Zr2Ta3CN4 in P3m1 (on the lattice of Ta3Nb2CN4) was studied in rVV10, where its density of states within about 0.2 eV of the Fermi level equals 0.512 states/eV per atom.
C5H5NO3S in P21/c (at 1.5 GPa) was studied in rVV10, where its volume equals 9.1 Å³/atom. As measured, C5H5NO3S (P21/c) at ambient pressure has a volume of 10.26 Å³/atom (298 K, diffraction).
CuNi5 in P-6m2 (+1.5% biaxial strain in the (0001) plane, other dimensions held) was studied in PBEsol, where its energy relative to the unstrained cell equals 7.257 meV/atom and its mean in-plane stress, positive in tension equals 6.896 GPa.
Within WC, AuKC2N2 in R-3m is found to have a hole mass (harmonic mean over directions) of 3.550 m_e.